DFT results

Ni<sub>3</sub>Pt (Pmmn, orthorhombic)
functional: r2SCAN
volume: 11.9 Å³ per atom

Ba<sub>12</sub>Pd<sub>6</sub>In (Im-3, cubic)
functional: r2SCAN
volume: 39.9 Å³ per atom

Sc<sub>2</sub>Rh<sub>5</sub>ZnSi<sub>2</sub> (P4/mbm, tetragonal)
functional: r2SCAN
volume: 14.9 Å³ per atom

Sr<sub>3</sub>Mg<sub>4</sub>Pt<sub>4</sub> (Immm, orthorhombic)
functional: r2SCAN
volume: 22.8 Å³ per atom

Ta<sub>3</sub>Co<sub>20</sub>B<sub>6</sub> (Fm-3m, cubic)
functional: r2SCAN
volume: 10.0 Å³ per atom

Mg<sub>3</sub>HfZr<sub>12</sub> (P4/mmm, tetragonal)
functional: r2SCAN
volume: 22.7 Å³ per atom

KAgTiTe<sub>3</sub> (P2<sub>1</sub>/m, monoclinic)
functional: r²SCAN+rVV10
volume: 28.8 Å³ per atom

Eu<sub>2</sub>Si (Pnma, orthorhombic)
functional: r2SCAN
volume: 29.2 Å³ per atom
experiment: volume = 30.87 Å³/atom (diffraction)

Ca<sub>8</sub>RhSn<sub>2</sub> (C2/m, monoclinic)
functional: r2SCAN
volume: 30.7 Å³ per atom

LiReO<sub>4</sub> (P-1, triclinic)
functional: r2SCAN
volume: 14.4 Å³ per atom
experiment: volume = 14.47 Å³/atom (diffraction)

C<sub>10</sub>H<sub>15</sub>NO<sub>2</sub>S (P2<sub>1</sub>, monoclinic)
functional: r²SCAN+rVV10
volume: 8.6 Å³ per atom

CaNb<sub>2</sub>N<sub>4</sub> (Cmcm, orthorhombic)
functional: r2SCAN
volume: 11.9 Å³ per atom